When a S dopant on a N site (S_N) in Ge3NTi5 (P63/mcm, hexagonal) (1 of 4 replaced) is calculated with r2SCAN, the lattice parameter a is 7.513 Å, the lattice parameter c is 5.351 Å, the average nearest-neighbor distance at the 6-coordinate dopant site is 2.382 Å and the lattice volume change on a per-atom basis is 2.590 %.
Experimentally, Ba3Y4O9 (R3) has a = 6.11, c = 25.187 Å (293 K, X-ray and neutron powder diffraction). We ran HSE06 on the barium yttrium oxide Ba3Y4O9 (R3, rhombohedral) and found that its lattice parameter a is 6.081 Å and its lattice parameter c is 25.41 Å.